RuTi in Pm-3m by DFT-r2SCAN -> K0 229 GPa
ruthenium monoaluminide in Pm-3m by DFT-r2SCAN -> K0 220 GPa; vs observed: bulk modulus 208 GPa (polycrystal, experimental column of Table 8)
ZrB2 in P6/mmm by DFT-r2SCAN -> K0 243 GPa; vs observed: bulk modulus 218 GPa
Ta2AlC in P63/mmc by DFT-r2SCAN -> K0 205 GPa; vs observed: bulk modulus 251 GPa (by compression in a diamond-anvil cell)
TiB2 in P6/mmm by DFT-r2SCAN -> K0 263 GPa; vs observed: bulk modulus 244 GPa
tantalum heminitride in P-31m by DFT-r2SCAN -> K0 298 GPa; vs observed: Ta2N (phase not stated): bulk modulus 360 GPa
vanadium aluminium carbide in P6_3/mmc by DFT-r2SCAN -> K0 185 GPa; vs observed: bulk modulus 152 GPa (polycrystal, ultrasonic speeds of sound)
TaC in Fm-3m by DFT-r2SCAN -> K0 336 GPa; vs observed: bulk modulus 344 GPa (room-temperature experiment of Brown et al. 1966)
Hf in P63/mmc by DFT-r2SCAN -> K0 110 GPa; vs observed: Hf (hcp, P63/mmc): bulk modulus 109 GPa